DFT results

## tetragonal W₂B (I4/mcm, no. 140)
r2SCAN results
volume: 12.3 Å³ per atom
experiment: volume = 12.26 Å³/atom (diffraction)

## orthorhombic CClF₃ (Cmc2₁, no. 36), P = 4 GPa
r2SCAN+D3(BJ) results
volume: 12.7 Å³ per atom

## monoclinic Pb₇SnIr₂ (Cm, no. 8), (001) biaxial strain, ε = +0.5%
PBEsol results
volume: 25.7 Å³ per atom

## Ti3Pd5 (P4/mmm), at 10 GPa
MEAM (force field) results
volume: 14.4 Å³ per atom

## tetragonal Al₈IrNiFe₆ (I4/mmm, no. 139)
PET-OMat-S (machine-learned potential) results
volume: 12.1 Å³ per atom

## monoclinic Sn₃Se₄ (C2/m, no. 12), (001) biaxial strain, ε = -3%
PBEsol results
volume: 26.6 Å³ per atom

## rhombohedral CoRhTiGe (R3m, no. 160), (0001) biaxial strain, ε = +1.6%
SevenNet-l3i5 (machine-learned potential) results
volume: 13.8 Å³ per atom

## trigonal Re₂Mo₂S₃Te₅ (P3m1, no. 156), P = 1 GPa
rVV10 results
volume: 22.7 Å³ per atom

## monoclinic ordered Cd₀.₇₅Hg₀.₂₅Te (Pc, no. 7)
PET-OMat-S (machine-learned potential) results
volume: 36.5 Å³ per atom

## Ag6ZnGa (P-6m2)
r2SCAN results
volume: 16.7 Å³ per atom

## monoclinic SrBaAs₂O₆ (Cm, no. 8)
r2SCAN results
volume: 15.0 Å³ per atom

## monoclinic LiSeAsS (Cm, no. 8), (100) biaxial strain, ε = +1%
SCAN results
volume: 20.8 Å³ per atom

## orthorhombic Y₄GeBiSe₂ (Imma, no. 74)
PET-OMat-S (machine-learned potential) results
volume: 26.6 Å³ per atom

## monoclinic MnCr₂ (C2/m, no. 12)
PET-OMat-S (machine-learned potential) results
volume: 11.4 Å³ per atom

## monoclinic Ag₅V (P2/m, no. 10), P = 3 GPa
PBEsol results
volume: 16.1 Å³ per atom

## rhombohedral ordered Si₀.₂Ge₀.₈ (R3̄m, no. 166), (112̄0) biaxial strain, ε = +2%
Tersoff (force field) results
volume: 22.7 Å³ per atom